Relaxed structures from a DFT study of Ir on Al's site in AlSb (F-43m)

They can include metastable forms and reference structures, such as a clean host or a free molecule. Learned potentials proposed many of the starting structures, and made any amorphous part.

A periodic cell (Al26IrSb27, charge -1, net moment 1 μB), relaxed in HSE06:
54
Lattice="9.2372 0 -9.2372 0 9.2372 -9.2372 9.2372 9.2372 0" pbc="T T T"
Al 15.434 15.433 -18.463
Al 12.3 12.282 -18.4
Sb 17.102 17.017 -17.095
Sb 10.83 10.678 -16.857
Sb 13.865 13.887 -16.934
Al 9.231 6.194 -15.425
Al 9.3 12.288 -15.394
Al 15.388 12.335 -15.388
Al 12.327 15.409 -15.379
Sb 7.717 10.776 -13.855
Sb 16.933 13.886 -13.86
Sb 13.852 16.993 -13.851
Sb 10.789 7.674 -13.836
Sb 13.852 10.8 -13.849
Sb 10.774 13.888 -13.838
Al 9.245 9.223 -12.31
Al 6.157 12.29 -12.307
Al 12.317 12.336 -12.312
Al 18.407 12.281 -12.302
Al 9.238 15.428 -12.279
Al 15.378 15.41 -12.321
Sb 10.759 4.553 -10.757
Sb 7.7 7.688 -10.763
Sb 13.844 7.673 -10.787
Sb 16.892 10.645 -10.833
Sb 10.778 10.783 -10.773
Sb 7.685 13.854 -10.782
Sb 13.843 13.885 -10.762
Sb 4.607 10.775 -10.749
Sb 10.595 17.02 -10.616
Al 15.414 12.272 -9.299
Ir 9.245 0.214 -9.221
Al 9.234 6.12 -9.232
Al 6.153 9.223 -9.22
Al 12.316 9.221 -9.243
Al 9.234 12.327 -9.232
Al 12.266 15.437 -9.235
Sb 7.708 4.553 -7.707
Sb 4.624 7.675 -7.678
Sb 10.767 7.687 -7.699
Sb 7.691 10.784 -7.69
Sb 13.863 10.773 -7.715
Sb 10.783 13.852 -7.681
Al 6.234 0.007 -6.226
Al 6.173 6.107 -6.176
Al 9.222 9.222 -6.153
Al 12.314 12.29 -6.157
Al 3.124 9.221 -6.1
Sb 4.616 4.594 -4.614
Sb 7.678 7.672 -4.628
Sb 10.752 10.775 -4.61
Al 3.056 6.106 -3.052
Al 6.106 9.217 -3.127
Al 3 0.009 -3.001

A periodic cell (Al26IrSb27, charge -2, net moment 2 μB), relaxed in HSE06:
54
Lattice="9.2372 0 -9.2372 0 9.2372 -9.2372 9.2372 9.2372 0" pbc="T T T"
Al 12.303 12.26 -18.405
Al 15.449 15.462 -18.418
Sb 17.054 17.082 -17.057
Sb 13.867 13.872 -16.954
Sb 10.826 10.688 -16.876
Al 9.302 12.262 -15.402
Al 15.388 12.335 -15.388
Al 12.326 15.377 -15.385
Al 18.418 15.462 -15.449
Al 15.436 18.437 -15.434
Sb 10.78 7.676 -13.854
Sb 7.697 10.774 -13.857
Sb 13.856 10.786 -13.856
Sb 16.954 13.871 -13.863
Sb 13.856 16.949 -13.855
Sb 10.76 13.872 -13.844
Al 12.288 6.123 -12.289
Al 9.243 9.227 -12.321
Al 6.172 12.317 -12.3
Al 12.324 12.334 -12.323
Al 18.41 12.253 -12.304
Al 15.387 15.38 -12.324
Al 9.293 15.46 -12.266
Al 12.277 18.436 -12.275
Sb 10.763 4.546 -10.764
Sb 7.702 7.682 -10.771
Sb 13.855 7.675 -10.782
Sb 16.896 10.663 -10.821
Sb 4.614 10.774 -10.775
Sb 10.775 10.788 -10.775
Sb 7.696 13.899 -10.778
Sb 13.848 13.871 -10.756
Sb 10.65 17.08 -10.662
Al 15.411 12.252 -9.303
Al 12.26 15.463 -9.293
Ir 9.248 0.225 -9.228
Al 9.239 6.113 -9.234
Al 6.152 9.227 -9.23
Al 12.323 9.227 -9.244
Al 9.236 12.35 -9.237
Sb 7.708 4.545 -7.71
Sb 4.619 7.675 -7.693
Sb 10.776 7.684 -7.699
Sb 7.699 10.787 -7.699
Sb 13.859 10.773 -7.695
Sb 10.777 13.898 -7.696
Al 6.184 6.122 -6.185
Al 9.231 9.227 -6.152
Al 12.303 12.318 -6.172
Al 3.113 9.231 -6.123
Sb 4.618 4.615 -4.618
Sb 7.691 7.675 -4.62
Sb 10.78 10.772 -4.617
Al 6.124 9.231 -3.113

A periodic cell (Al26IrSb27, charge -3, net moment 1 μB), relaxed in HSE06:
54
Lattice="9.2372 0 -9.2372 0 9.2372 -9.2372 9.2372 9.2372 0" pbc="T T T"
Al 12.284 12.293 -18.401
Al 15.466 15.441 -18.407
Sb 17.094 17.033 -17.083
Sb 10.747 10.725 -16.967
Sb 13.865 13.874 -16.953
Al 18.414 15.435 -15.46
Al 15.477 18.415 -15.474
Al 12.291 9.298 -15.431
Al 9.321 12.296 -15.435
Al 15.376 12.331 -15.38
Al 12.341 15.389 -15.39
Sb 10.781 7.691 -13.895
Sb 7.706 10.791 -13.892
Sb 13.863 10.754 -13.865
Sb 10.778 13.873 -13.866
Sb 16.945 13.878 -13.867
Sb 13.865 16.976 -13.866
Al 9.25 9.241 -12.351
Al 12.347 12.331 -12.352
Al 12.311 6.176 -12.304
Al 15.436 9.298 -12.297
Al 6.17 12.307 -12.312
Al 18.403 12.298 -12.296
Al 9.316 15.432 -12.271
Al 15.388 15.394 -12.34
Al 12.251 18.411 -12.256
Sb 10.782 4.594 -10.785
Sb 7.702 7.708 -10.787
Sb 13.903 7.695 -10.78
Sb 16.974 10.728 -10.761
Sb 4.587 10.788 -10.782
Sb 10.794 10.787 -10.792
Sb 7.701 13.884 -10.788
Sb 13.862 13.877 -10.781
Sb 10.64 17.019 -10.65
Ir 9.251 0.139 -9.254
Al 15.438 12.298 -9.328
Al 12.267 15.435 -9.316
Al 9.245 6.144 -9.246
Al 6.134 9.241 -9.241
Al 12.354 9.24 -9.248
Al 9.245 12.338 -9.244
Sb 7.706 4.596 -7.707
Sb 4.59 7.692 -7.708
Sb 10.787 7.706 -7.702
Sb 7.696 10.785 -7.698
Sb 13.9 10.791 -7.71
Sb 10.793 13.88 -7.699
Al 6.18 6.174 -6.18
Al 12.321 12.305 -6.171
Al 9.241 9.241 -6.138
Sb 4.626 4.628 -4.623
Sb 7.71 7.691 -4.593
Sb 10.783 10.79 -4.594

A periodic cell (Al26IrSb27, charge +1, net moment 1 μB), relaxed in HSE06:
54
Lattice="9.2372 0 -9.2372 0 9.2372 -9.2372 9.2372 9.2372 0" pbc="T T T"
Sb 16.983 17.013 -16.995
Sb 10.776 10.667 -16.93
Sb 13.859 13.868 -16.93
Al 9.234 12.295 -15.386
Sb 13.856 10.814 -13.855
Sb 16.931 13.865 -13.856
Sb 13.856 16.938 -13.854
Sb 10.792 7.702 -13.826
Sb 7.71 10.785 -13.821
Sb 10.781 13.869 -13.848
Al 6.166 6.168 -12.306
Al 9.246 9.233 -12.295
Al 12.307 12.323 -12.308
Sb 10.762 4.589 -10.759
Sb 7.707 7.695 -10.768
Sb 13.82 7.698 -10.792
Sb 16.93 10.65 -10.78
Sb 4.653 10.783 -10.762
Sb 10.772 10.792 -10.771
Sb 7.703 13.872 -10.773
Sb 13.853 13.863 -10.777
Sb 10.716 17.013 -10.724
Ir 9.236 0.045 -9.236
Al 9.238 6.147 -9.233
Al 3.085 6.19 -9.189
Al 6.181 9.232 -9.227
Al 12.293 9.232 -9.244
Al 3.083 12.295 -9.244
Al 9.235 12.327 -9.236
Al 15.392 12.291 -9.211
Sb 7.715 4.589 -7.706
Sb 4.649 7.705 -7.677
Sb 10.77 7.694 -7.701
Sb 7.701 10.791 -7.698
Sb 13.818 10.779 -7.703
Sb 10.77 13.871 -7.7
Al 3.073 3.103 -6.16
Al 6.165 6.121 -6.166
Al 0.038 6.189 -6.15
Al 12.31 6.166 -6.162
Al 9.228 9.232 -6.176
Al 6.166 12.325 -6.166
Al 6.153 0.082 -6.147
Al 3.121 9.214 -6.113
Sb 10.769 10.78 -4.651
Sb 4.618 4.615 -4.617
Sb 7.679 7.699 -4.649
Al 3.088 0.081 -3.081
Al 6.163 3.101 -3.072
Al 3.066 6.12 -3.071
Al 9.201 6.185 -3.088
Al 6.106 9.203 -3.127
Al 9.253 12.292 -3.08
Al 6.149 6.184 -0.041

A periodic cell (Al26IrSb27, charge -4), relaxed in HSE06:
54
Lattice="9.2372 0 -9.2372 0 9.2372 -9.2372 9.2372 9.2372 0" pbc="T T T"
Al 12.266 12.259 -18.393
Al 15.47 15.474 -18.366
Sb 17.06 17.102 -17.06
Sb 10.69 10.69 -17.022
Sb 13.857 13.863 -16.97
Al 18.371 15.474 -15.472
Al 12.264 9.332 -15.448
Al 9.333 12.265 -15.432
Al 15.363 12.339 -15.373
Al 12.331 15.354 -15.402
Al 15.447 18.404 -15.443
Sb 10.773 7.703 -13.897
Sb 7.69 10.797 -13.874
Sb 13.86 10.753 -13.859
Sb 10.768 13.86 -13.865
Sb 16.96 13.867 -13.867
Sb 13.887 16.907 -13.889
Al 12.349 12.333 -12.35
Al 12.3 6.188 -12.296
Al 9.243 9.243 -12.345
Al 15.454 9.337 -12.262
Al 6.176 12.335 -12.289
Al 18.389 12.261 -12.285
Al 15.403 15.36 -12.336
Al 9.344 15.459 -12.269
Al 12.321 18.396 -12.331
Sb 10.778 4.578 -10.787
Sb 7.699 7.698 -10.782
Sb 13.902 7.706 -10.773
Sb 4.588 10.784 -10.792
Sb 10.787 10.794 -10.784
Sb 7.707 13.929 -10.774
Sb 13.874 13.861 -10.771
Sb 17.037 10.689 -10.694
Sb 10.738 17.055 -10.741
Al 15.444 12.267 -9.336
Al 12.274 15.456 -9.347
Al 9.238 6.121 -9.24
Al 6.132 9.242 -9.24
Al 12.349 9.243 -9.241
Al 9.24 12.36 -9.241
Sb 7.695 4.584 -7.692
Sb 4.581 7.705 -7.705
Sb 10.781 7.697 -7.702
Sb 7.692 10.795 -7.697
Sb 13.885 10.798 -7.693
Sb 10.777 13.927 -7.71
Al 6.179 6.19 -6.173
Al 12.298 12.337 -6.182
Al 9.238 9.242 -6.138
Sb 4.619 4.641 -4.617
Sb 7.708 7.709 -4.579
Sb 10.792 10.789 -4.602
Ir 0.059 0.025 -0.051

A periodic cell (Al26IrSb27, net moment 2 μB), relaxed in HSE06:
54
Lattice="9.2372 0 -9.2372 0 9.2372 -9.2372 9.2372 9.2372 0" pbc="T T T"
Sb 10.717 10.728 -16.984
Sb 17.019 16.913 -17.011
Sb 13.845 13.86 -16.928
Al 12.299 9.264 -15.41
Al 15.387 12.319 -15.392
Sb 10.787 7.704 -13.861
Sb 7.715 10.779 -13.862
Sb 13.849 10.783 -13.862
Sb 10.788 13.861 -13.863
Sb 16.921 13.864 -13.853
Sb 13.854 16.956 -13.856
Al 9.235 3.097 -12.304
Al 6.161 6.177 -12.313
Al 9.246 9.235 -12.32
Al 15.406 9.268 -12.309
Al 6.151 12.295 -12.321
Al 12.321 12.318 -12.322
Sb 10.779 4.638 -10.778
Sb 7.7 7.714 -10.772
Sb 13.871 7.707 -10.782
Sb 4.606 10.778 -10.76
Sb 10.788 10.776 -10.781
Sb 7.691 13.825 -10.782
Sb 13.861 13.865 -10.788
Sb 16.984 10.738 -10.738
Sb 10.692 16.914 -10.698
Al 6.176 3.093 -9.239
Al 12.294 3.085 -9.232
Al 3.078 6.144 -9.206
Al 9.239 6.171 -9.235
Al 6.151 9.236 -9.228
Al 12.327 9.235 -9.242
Al 9.238 12.299 -9.235
Sb 7.697 4.638 -7.694
Sb 4.609 7.704 -7.688
Sb 10.776 7.715 -7.697
Sb 7.69 10.776 -7.688
Sb 13.87 10.779 -7.711
Sb 10.787 13.82 -7.684
Al 6.203 0.018 -6.196
Al 9.242 3.089 -6.174
Al 0.029 6.143 -6.152
Al 12.314 6.172 -6.161
Al 3.097 3.061 -6.142
Al 6.153 6.169 -6.149
Al 9.23 9.236 -6.149
Sb 4.625 4.616 -4.61
Sb 7.691 7.704 -4.607
Sb 10.763 10.782 -4.608
Al 9.215 6.139 -3.083
Al 3.09 6.17 -3.08
Al 3.035 0.019 -3.036
Al 6.158 6.143 -0.022
Ir 9.228 9.226 -0.006

A periodic cell (Al26IrSb27, charge -2), relaxed in HSE06:
54
Lattice="9.2372 0 -9.2372 0 9.2372 -9.2372 9.2372 9.2372 0" pbc="T T T"
Al 12.281 12.318 -18.387
Sb 17.161 16.953 -17.097
Sb 10.758 10.735 -16.922
Sb 13.867 13.891 -16.927
Al 6.289 9.21 -15.495
Al 12.302 9.287 -15.396
Al 9.314 12.33 -15.41
Al 15.376 12.332 -15.371
Al 12.348 15.424 -15.37
Sb 10.796 7.686 -13.863
Sb 7.727 10.792 -13.878
Sb 16.924 13.893 -13.851
Sb 13.862 10.767 -13.848
Sb 10.797 13.89 -13.846
Sb 13.86 17.034 -13.85
Al 12.325 6.163 -12.288
Al 9.254 9.236 -12.331
Al 15.427 9.29 -12.298
Al 6.152 12.279 -12.312
Al 12.344 12.332 -12.328
Al 18.412 12.334 -12.289
Al 9.26 15.397 -12.276
Al 15.373 15.427 -12.329
Al 12.202 18.448 -12.198
Sb 10.778 4.613 -10.762
Sb 7.694 7.718 -10.773
Sb 13.906 7.694 -10.77
Sb 16.974 10.734 -10.775
Sb 10.799 10.781 -10.78
Sb 7.69 13.83 -10.784
Sb 13.857 13.891 -10.771
Sb 4.58 10.788 -10.746
Sb 10.573 16.953 -10.592
Al 15.444 12.318 -9.31
Ir 9.245 0.143 -9.228
Al 9.242 6.167 -9.23
Al 6.13 9.236 -9.218
Al 12.357 9.237 -9.24
Al 9.246 12.312 -9.229
Al 6.228 15.412 -9.201
Al 12.265 15.407 -9.249
Sb 7.709 4.612 -7.698
Sb 4.588 7.689 -7.683
Sb 10.79 7.718 -7.689
Sb 7.687 10.782 -7.681
Sb 13.914 10.785 -7.713
Sb 10.805 13.823 -7.668
Al 6.172 6.164 -6.163
Al 9.236 15.392 -6.178
Al 9.233 9.238 -6.13
Al 12.343 12.27 -6.141
Sb 4.627 4.616 -4.611
Sb 7.699 7.69 -4.589
Sb 10.76 10.79 -4.578

A periodic cell (Al26IrSb27, charge -2), relaxed in HSE06:
54
Lattice="9.2372 0 -9.2372 0 9.2372 -9.2372 9.2372 9.2372 0" pbc="T T T"
Al 12.292 12.304 -18.396
Al 15.462 15.425 -18.428
Sb 17.108 17.005 -17.069
Sb 10.787 10.724 -16.903
Sb 13.868 13.885 -16.932
Al 15.491 18.437 -15.463
Al 12.32 9.271 -15.38
Al 9.306 12.31 -15.404
Al 15.384 12.334 -15.375
Al 12.343 15.412 -15.373
Al 18.457 15.418 -15.426
Sb 10.791 7.686 -13.858
Sb 7.715 10.786 -13.87
Sb 16.937 13.887 -13.853
Sb 13.861 10.778 -13.85
Sb 10.787 13.885 -13.844
Sb 13.862 16.998 -13.849
Al 6.145 6.179 -12.323
Al 12.321 6.158 -12.288
Al 9.253 9.238 -12.327
Al 15.404 9.271 -12.317
Al 6.158 12.287 -12.305
Al 12.339 12.334 -12.324
Al 18.42 12.313 -12.292
Al 9.274 15.417 -12.269
Al 12.236 18.438 -12.231
Sb 10.778 4.603 -10.76
Sb 7.699 7.715 -10.77
Sb 13.895 7.691 -10.769
Sb 16.939 10.719 -10.793
Sb 4.587 10.782 -10.757
Sb 10.798 10.78 -10.775
Sb 7.695 13.847 -10.779
Sb 13.856 13.886 -10.766
Sb 10.619 17.003 -10.628
Al 15.434 12.305 -9.299
Al 12.266 15.424 -9.262
Ir 9.246 0.179 -9.23
Al 9.245 6.162 -9.229
Al 6.135 9.238 -9.222
Al 12.355 9.238 -9.235
Al 9.245 12.317 -9.228
Sb 7.712 4.603 -7.697
Sb 4.597 7.69 -7.686
Sb 10.79 7.714 -7.688
Sb 7.692 10.78 -7.682
Sb 13.905 10.782 -7.7
Sb 10.797 13.843 -7.675
Al 6.172 6.158 -6.166
Al 3.099 3.049 -6.148
Al 9.238 9.238 -6.13
Sb 4.628 4.615 -4.608
Sb 7.701 7.687 -4.597
Sb 10.775 10.786 -4.586

A periodic cell (Al26IrSb27, charge -1, net moment 3 μB), relaxed in HSE06:
54
Lattice="9.2372 0 -9.2372 0 9.2372 -9.2372 9.2372 9.2372 0" pbc="T T T"
Al 12.291 12.29 -18.453
Al 15.403 15.406 -18.447
Sb 10.714 10.717 -16.99
Sb 16.959 16.97 -16.957
Sb 13.845 13.843 -16.935
Al 6.16 9.232 -15.392
Al 12.292 9.264 -15.417
Al 9.249 12.288 -15.413
Al 15.384 12.315 -15.382
Al 12.31 15.38 -15.393
Al 18.451 15.406 -15.401
Sb 10.774 7.701 -13.866
Sb 13.853 10.763 -13.854
Sb 10.767 13.843 -13.862
Sb 13.852 16.92 -13.85
Sb 7.692 10.781 -13.846
Sb 16.936 13.847 -13.843
Al 6.16 6.147 -12.307
Al 12.311 6.172 -12.308
Al 3.075 9.233 -12.305
Al 9.239 9.234 -12.315
Al 15.414 9.264 -12.291
Al 6.164 12.327 -12.302
Al 12.324 12.316 -12.324
Al 18.454 12.293 -12.289
Al 9.259 15.408 -12.304
Sb 10.781 4.608 -10.779
Sb 7.7 7.695 -10.765
Sb 13.866 7.701 -10.77
Sb 4.617 10.786 -10.771
Sb 10.777 10.785 -10.772
Sb 13.863 13.844 -10.768
Sb 7.7 13.874 -10.77
Sb 16.985 10.722 -10.716
Sb 10.747 16.97 -10.745
Al 12.308 15.407 -9.252
Al 9.236 6.137 -9.233
Al 6.151 9.236 -9.23
Al 12.317 9.233 -9.232
Al 9.235 12.326 -9.231
Al 15.412 12.291 -9.241
Ir 9.231 18.433 -9.236
Sb 7.689 4.612 -7.685
Sb 4.609 7.699 -7.693
Sb 10.768 7.692 -7.693
Sb 7.695 10.78 -7.69
Sb 13.847 10.782 -7.685
Sb 10.774 13.872 -7.695
Al 3.07 3.091 -6.153
Al 6.156 6.166 -6.15
Al 9.235 9.236 -6.145
Sb 4.614 4.626 -4.604
Sb 7.696 7.7 -4.604
Sb 10.777 10.784 -4.609

A periodic cell (Al26IrSb27, charge +2), relaxed in DD-RSH-CAM:
54
Lattice="9.2372 0 -9.2372 0 9.2372 -9.2372 9.2372 9.2372 0" pbc="T T T"
Sb 10.672 10.692 -17.044
Sb 16.956 16.979 -16.955
Sb 13.844 13.837 -16.93
Sb 13.855 10.788 -13.856
Sb 10.78 13.837 -13.867
Sb 13.854 16.906 -13.857
Sb 10.781 7.716 -13.841
Sb 7.705 10.779 -13.826
Sb 16.929 13.841 -13.846
Al 6.175 6.159 -12.299
Al 9.242 9.236 -12.296
Al 12.309 12.306 -12.312
Sb 10.776 4.653 -10.776
Sb 7.7 7.702 -10.774
Sb 13.842 7.714 -10.778
Sb 4.653 10.779 -10.768
Sb 10.777 10.784 -10.777
Sb 7.707 13.849 -10.768
Sb 13.865 13.84 -10.784
Sb 10.761 16.98 -10.751
Sb 17.032 10.705 -10.675
Al 6.162 3.083 -9.163
Al 3.104 6.153 -9.175
Al 9.236 6.178 -9.236
Al 6.179 9.235 -9.23
Al 12.296 9.234 -9.242
Al 9.238 12.304 -9.236
Ir 9.23 18.384 -9.243
Sb 7.699 4.651 -7.694
Sb 4.636 7.716 -7.69
Sb 10.776 7.7 -7.698
Sb 7.698 10.784 -7.696
Sb 13.823 10.775 -7.702
Sb 10.769 13.848 -7.703
Al 3.079 3.099 -6.154
Al 9.177 3.076 -6.169
Al 12.298 6.153 -6.175
Al 3.07 9.222 -6.167
Al 9.232 9.233 -6.176
Al 6.163 12.307 -6.162
Al 6.133 0.08 -6.13
Al 0.056 6.154 -6.134
Al 6.149 6.166 -6.141
Sb 4.619 4.622 -4.618
Sb 7.698 7.714 -4.626
Sb 10.771 10.775 -4.647
Al 3.109 0.081 -3.102
Al 0.067 3.082 -3.072
Al 6.16 3.101 -3.079
Al 3.093 6.165 -3.091
Al 9.191 6.151 -3.098
Al 6.164 9.221 -3.071
Al 3.07 3.079 -0.068
Al 6.137 6.151 -0.053

A periodic cell (Al26IrSb27), relaxed in DD-RSH-CAM:
54
Lattice="9.2372 0 -9.2372 0 9.2372 -9.2372 9.2372 9.2372 0" pbc="T T T"
Al 12.305 12.246 -18.41
Sb 17.077 17.107 -17.081
Sb 13.869 13.889 -16.949
Sb 10.873 10.574 -16.822
Al 9.248 6.239 -15.427
Al 9.302 12.252 -15.396
Al 15.409 12.351 -15.409
Sb 13.854 10.853 -13.855
Sb 16.952 13.885 -13.865
Sb 13.857 16.97 -13.854
Sb 10.797 7.679 -13.811
Sb 7.721 10.784 -13.833
Sb 10.767 13.892 -13.839
Al 6.156 6.166 -12.316
Al 9.246 9.226 -12.293
Al 6.172 12.322 -12.3
Al 12.303 12.352 -12.299
Sb 16.845 10.533 -10.88
Sb 10.754 4.519 -10.754
Sb 7.711 7.676 -10.761
Sb 13.809 7.672 -10.8
Sb 4.638 10.782 -10.752
Sb 10.771 10.798 -10.769
Sb 7.696 13.896 -10.78
Sb 13.85 13.883 -10.754
Sb 10.625 17.106 -10.64
Al 15.417 12.233 -9.289
Ir 9.244 0.263 -9.232
Al 9.238 6.101 -9.236
Al 3.041 6.239 -9.223
Al 15.428 6.238 -9.247
Al 6.178 9.226 -9.227
Al 12.296 9.223 -9.248
Al 9.234 12.35 -9.24
Sb 7.722 4.519 -7.717
Sb 4.662 7.677 -7.677
Sb 10.763 7.677 -7.711
Sb 7.704 10.799 -7.704
Sb 13.834 10.777 -7.717
Sb 10.774 13.891 -7.696
Al 6.194 0.058 -6.188
Al 6.185 6.074 -6.19
Al 12.321 6.168 -6.154
Al 9.225 9.223 -6.179
Al 12.302 12.322 -6.173
Al 3.193 9.177 -6.043
Sb 7.674 7.673 -4.665
Sb 4.618 4.593 -4.619
Sb 10.757 10.778 -4.643
Al 6.037 9.168 -3.201
Al 3.046 6.074 -3.051
Al 9.23 6.236 -3.051
Al 9.183 12.239 -3.067
Al 3.047 0.058 -3.045

A periodic cell (Al26IrSb27, charge -1, net moment 1 μB), relaxed in DD-RSH-CAM:
54
Lattice="9.2372 0 -9.2372 0 9.2372 -9.2372 9.2372 9.2372 0" pbc="T T T"
Al 15.436 15.435 -18.462
Al 12.299 12.28 -18.397
Sb 17.106 17.019 -17.098
Sb 10.828 10.674 -16.859
Sb 13.865 13.888 -16.935
Al 6.236 9.243 -15.465
Al 9.229 6.196 -15.426
Al 9.303 12.287 -15.395
Al 15.388 12.335 -15.388
Al 12.327 15.409 -15.379
Sb 7.718 10.777 -13.856
Sb 16.933 13.887 -13.861
Sb 13.852 16.995 -13.851
Sb 10.789 7.674 -13.837
Sb 13.852 10.801 -13.85
Sb 10.773 13.889 -13.837
Al 9.245 9.222 -12.31
Al 6.157 12.29 -12.307
Al 12.317 12.337 -12.312
Al 18.404 12.279 -12.301
Al 9.239 15.43 -12.277
Al 15.378 15.411 -12.321
Sb 10.758 4.55 -10.757
Sb 7.701 7.688 -10.763
Sb 13.845 7.673 -10.788
Sb 16.893 10.642 -10.831
Sb 10.778 10.783 -10.773
Sb 7.685 13.855 -10.782
Sb 13.843 13.887 -10.762
Sb 4.605 10.776 -10.748
Sb 10.592 17.023 -10.612
Al 15.415 12.271 -9.302
Ir 9.245 0.211 -9.221
Al 9.234 6.118 -9.232
Al 6.152 9.223 -9.22
Al 12.317 9.22 -9.243
Al 9.234 12.327 -9.232
Al 12.265 15.439 -9.236
Sb 7.709 4.551 -7.707
Sb 4.623 7.675 -7.678
Sb 10.767 7.687 -7.7
Sb 7.691 10.784 -7.69
Sb 13.864 10.773 -7.715
Sb 10.783 13.853 -7.68
Al 6.174 6.107 -6.177
Al 9.222 9.221 -6.153
Al 12.314 12.289 -6.157
Al 3.124 9.222 -6.1
Sb 4.616 4.595 -4.614
Sb 7.678 7.672 -4.627
Sb 10.751 10.776 -4.609
Al 3.055 6.106 -3.051
Al 6.105 9.219 -3.127
Al 2.997 0.008 -2.998

A periodic cell (Al26IrSb27, charge -2, net moment 2 μB), relaxed in DD-RSH-CAM:
54
Lattice="9.2372 0 -9.2372 0 9.2372 -9.2372 9.2372 9.2372 0" pbc="T T T"
Al 12.304 12.26 -18.404
Al 15.449 15.462 -18.414
Sb 17.055 17.083 -17.059
Sb 13.867 13.872 -16.954
Sb 10.829 10.69 -16.873
Al 9.303 12.262 -15.401
Al 15.388 12.334 -15.388
Al 12.326 15.377 -15.386
Al 18.414 15.463 -15.45
Al 15.437 18.432 -15.434
Sb 10.779 7.674 -13.856
Sb 7.695 10.774 -13.859
Sb 13.856 10.786 -13.856
Sb 16.955 13.871 -13.863
Sb 13.856 16.948 -13.855
Sb 10.759 13.871 -13.844
Al 12.288 6.123 -12.289
Al 9.243 9.227 -12.321
Al 6.172 12.317 -12.299
Al 12.324 12.334 -12.323
Al 18.408 12.253 -12.304
Al 15.388 15.379 -12.323
Al 9.297 15.461 -12.265
Al 12.276 18.432 -12.275
Sb 10.763 4.544 -10.765
Sb 7.702 7.683 -10.77
Sb 13.856 7.673 -10.781
Sb 16.894 10.663 -10.823
Sb 4.612 10.774 -10.776
Sb 10.775 10.788 -10.774
Sb 7.696 13.902 -10.778
Sb 13.848 13.871 -10.756
Sb 10.649 17.081 -10.66
Al 15.41 12.252 -9.305
Al 12.259 15.463 -9.297
Ir 9.248 0.233 -9.228
Al 9.239 6.112 -9.234
Al 6.151 9.227 -9.23
Al 12.324 9.227 -9.244
Al 9.236 12.351 -9.238
Sb 7.708 4.544 -7.71
Sb 4.618 7.673 -7.694
Sb 10.776 7.684 -7.7
Sb 7.699 10.787 -7.699
Sb 13.86 10.773 -7.694
Sb 10.777 13.9 -7.696
Al 6.184 6.123 -6.185
Al 9.231 9.227 -6.151
Al 12.302 12.318 -6.172
Al 3.114 9.23 -6.122
Sb 4.618 4.615 -4.617
Sb 7.692 7.674 -4.618
Sb 10.781 10.772 -4.615
Al 6.122 9.231 -3.115

A periodic cell (Al26IrSb27, charge -3, net moment 1 μB), relaxed in DD-RSH-CAM:
54
Lattice="9.2372 0 -9.2372 0 9.2372 -9.2372 9.2372 9.2372 0" pbc="T T T"
Al 12.283 12.291 -18.399
Al 15.469 15.442 -18.402
Sb 17.097 17.041 -17.087
Sb 10.746 10.72 -16.969
Sb 13.865 13.873 -16.955
Al 18.409 15.437 -15.463
Al 15.478 18.413 -15.474
Al 12.291 9.297 -15.431
Al 9.323 12.294 -15.436
Al 15.376 12.331 -15.38
Al 12.34 15.387 -15.391
Sb 10.78 7.689 -13.897
Sb 7.705 10.791 -13.894
Sb 13.863 10.752 -13.865
Sb 10.777 13.872 -13.867
Sb 16.947 13.878 -13.866
Sb 13.865 16.976 -13.866
Al 9.25 9.241 -12.352
Al 12.348 12.331 -12.352
Al 12.311 6.177 -12.304
Al 15.436 9.298 -12.297
Al 6.171 12.308 -12.311
Al 18.401 12.297 -12.295
Al 9.321 15.434 -12.269
Al 15.388 15.394 -12.339
Al 12.25 18.408 -12.256
Sb 10.783 4.593 -10.785
Sb 7.702 7.709 -10.787
Sb 13.906 7.693 -10.778
Sb 16.976 10.723 -10.759
Sb 4.586 10.788 -10.782
Sb 10.794 10.787 -10.792
Sb 7.701 13.887 -10.788
Sb 13.863 13.876 -10.78
Sb 10.637 17.027 -10.646
Ir 9.252 0.145 -9.254
Al 15.439 12.297 -9.329
Al 12.265 15.436 -9.32
Al 9.245 6.143 -9.246
Al 6.134 9.241 -9.241
Al 12.355 9.24 -9.249
Al 9.245 12.34 -9.244
Sb 7.706 4.595 -7.707
Sb 4.588 7.691 -7.709
Sb 10.787 7.706 -7.702
Sb 7.696 10.786 -7.698
Sb 13.902 10.791 -7.709
Sb 10.793 13.883 -7.699
Al 6.18 6.175 -6.18
Al 12.321 12.305 -6.172
Al 9.24 9.24 -6.138
Sb 4.626 4.629 -4.623
Sb 7.712 7.69 -4.59
Sb 10.783 10.79 -4.592

A periodic cell (Al26IrSb27, charge +1, net moment 1 μB), relaxed in DD-RSH-CAM:
54
Lattice="9.2372 0 -9.2372 0 9.2372 -9.2372 9.2372 9.2372 0" pbc="T T T"
Sb 16.984 17.018 -16.995
Sb 10.77 10.658 -16.936
Sb 13.86 13.868 -16.931
Al 9.274 6.192 -15.39
Al 9.239 12.292 -15.39
Sb 13.856 10.815 -13.855
Sb 16.932 13.866 -13.857
Sb 13.856 16.937 -13.854
Sb 10.793 7.703 -13.827
Sb 7.712 10.787 -13.822
Sb 10.779 13.87 -13.847
Al 6.166 6.168 -12.305
Al 9.246 9.233 -12.296
Al 12.306 12.324 -12.308
Sb 10.762 4.587 -10.759
Sb 7.708 7.695 -10.767
Sb 13.821 7.699 -10.793
Sb 16.935 10.643 -10.775
Sb 4.652 10.784 -10.76
Sb 10.772 10.792 -10.771
Sb 7.703 13.873 -10.773
Sb 13.852 13.864 -10.776
Sb 10.716 17.018 -10.723
Ir 9.235 0.035 -9.237
Al 9.238 6.146 -9.233
Al 3.082 6.193 -9.19
Al 6.18 9.232 -9.227
Al 12.294 9.231 -9.245
Al 3.08 12.291 -9.24
Al 9.235 12.328 -9.236
Al 15.396 12.288 -9.215
Sb 7.716 4.587 -7.705
Sb 4.649 7.706 -7.676
Sb 10.769 7.694 -7.701
Sb 7.701 10.791 -7.698
Sb 13.818 10.78 -7.704
Sb 10.77 13.871 -7.7
Al 3.072 3.103 -6.16
Al 6.166 6.121 -6.167
Al 12.309 6.166 -6.163
Al 9.227 9.231 -6.175
Al 6.166 12.325 -6.166
Al 6.154 0.083 -6.147
Al 3.119 9.219 -6.115
Sb 10.767 10.781 -4.65
Sb 4.618 4.615 -4.617
Sb 7.678 7.699 -4.648
Al 3.088 0.082 -3.081
Al 6.164 3.101 -3.072
Al 3.065 6.12 -3.07
Al 9.202 6.189 -3.085
Al 6.108 9.207 -3.125
Al 9.25 12.289 -3.077
Al 6.151 6.188 -0.04
